Computed values

| crystal | symmetry | case | theory | remark | result | experiment |
|---|---|---|---|---|---|---|
| Co5Pd3Si2Ge2 | Pmm2 | at 4.5 GPa | DFT-PBE | - | volume 12.3 Å³/atom | - |
| Co9PtNi2 | P4/mmm, tetragonal | - | DFT-PBE | - | density of states within about 0.4 eV of the Fermi level 1.075 states/eV per atom; spin polarisation near the Fermi level -63.85 %; largest spin moment on one atom 1.745 μB | - |
| zinc silicon nitride | P-6m2, hexagonal | - | PBE+D3(BJ) | - | volume 11.5 Å³/atom | - |
| GeSi4C5 | I-4m2 | - | DFT-PBE | without LO-TO splitting | highest zone-center phonon 895 cm-1 | - |
| Zn6WTeN8 | Pm, monoclinic | +2.4% uniaxial strain parallel to [001] | SevenNet-l3i5 (machine-learned potential) | - | energy relative to the unstrained cell 3.375 meV/atom; uniaxial stress, positive in tension 3.553 GPa | - |
| Li6FeCl8 Suzuki phase | - | - | DFT-PBE | - | formation energy -1.62 eV/atom | - |
| CsLiS | P6_3/mmc, hexagonal | - | DFT-PBE | - | hole mass (harmonic mean over directions) 0.943 m_e; shear modulus (Hill average) 15.96 GPa; Young's modulus (Hill average) 39.07 GPa; elastic constant C11 47.13 GPa; elastic constant C12 13.29 GPa | - |
| Chevrel phase LuMo6S8 | - | under biaxial strain of +1.2% in the (0001) plane | DFT (LDA) | - | energy relative to the unstrained cell 2.274 meV/atom; mean in-plane stress, positive in tension 1.874 GPa | - |
| Mo4Se4TeS3 | Cm, monoclinic | +3% uniaxial strain parallel to [100] | PBE+D3(BJ) | - | longest distance from Se to its first shell of neighbours 2.526 Å; mean transverse strain -0.250 % | - |
| cubic perovskite barium zirconate | - | starting from the Amm2 structure | DFT-PBE | - | shear modulus (Hill average) 91.30 GPa; Young's modulus (Hill average) 227.3 GPa; elastic constant C11 287.9 GPa; elastic constant C12 78.83 GPa; elastic constant C44 83.43 GPa | shear modulus = 97.2 GPa (polycrystal, 96% dense, 298 K), Young's modulus = 243 GPa |
| Hf2VS4Se2 | - | two-dimensional (2D) nanosheet | DFT-PBE | - | magnetic moment 0.12 μB/atom | - |
| Sr2BiNbO6 | P4/mmm | - | DFT (LDA) | - | density of states within about 0.2 eV of the Fermi level 0.129 states/eV per atom | - |
| TaSbO5 | Pmmm, orthorhombic | - | MACE-MPA-0+D3(BJ) (machine-learned potential) | - | lowest optical phonon at the zone centre (negative if imaginary) -65.11 cm⁻¹ | - |
| tetragonal rutile tin dioxide | - | under biaxial strain of +1% in the (001) plane | HSE06@PBE | - | theoretical band gap 2.25 eV | unstrained SnO2 (rutile, P42/mnm): band gap = 3.7 eV |
| W4SeS7 | Cm, monoclinic | under biaxial strain of -0.8% in the (100) plane | GFN1-xTB (tight binding) | - | hole mass (harmonic mean over directions) 0.713 m_e; energy relative to the unstrained cell 1.614 meV/atom; mean in-plane stress, positive in tension -1.921 GPa | - |
| antifluorite rubidium sulfide | Fm-3m, cubic | - | DFT-r2SCAN | - | theoretical band gap 2.36 eV | - |
| InAlO3 | R3m, rhombohedral | - | MACE-MPA-0+D3(BJ) (machine-learned potential) | without LO-TO splitting | highest zone-center phonon 710 cm-1 | - |
| BeLa2Sb2Te | P-6m2 | at 3 GPa | r²SCAN+SOC | - | theoretical smallest direct gap 1.002 eV | - |
| Sc3AlN4 | Pm, monoclinic | under biaxial strain of -1% in the (010) plane | SCAN | doubtful: it includes the strain energy of another functional's geometry | energy relative to the unstrained cell 0.151 meV/atom | - |
| CsCl-type YCu | - | - | DFT-r2SCAN | - | density of states within about 0.2 eV of the Fermi level 0.541 states/eV per atom; mean Fermi velocity 6.389 10⁵ m/s | - |
| Bi4Se3 | R-3m, rhombohedral | - | PET-OMat-S (machine-learned potential) | - | volume 31.6 Å³/atom | volume = 30.08 Å³/atom (diffraction) |
| lithium scandate | P4_12_12, tetragonal | - | MACE-MPA-0+D3(BJ) (machine-learned potential) | - | volume 12.8 Å³/atom | - |
| Mg2ZrTiO6 | P4/mmm, tetragonal | - | DFT-PBE | - | elastic constant C33 318.6 GPa; elastic constant C44 53.26 GPa | - |
| ReSeTe | - | two-dimensional (2D) nanosheet | DFT-PBEsol | - | density of states within about 0.2 eV of the Fermi level 0.769 states/eV per atom | - |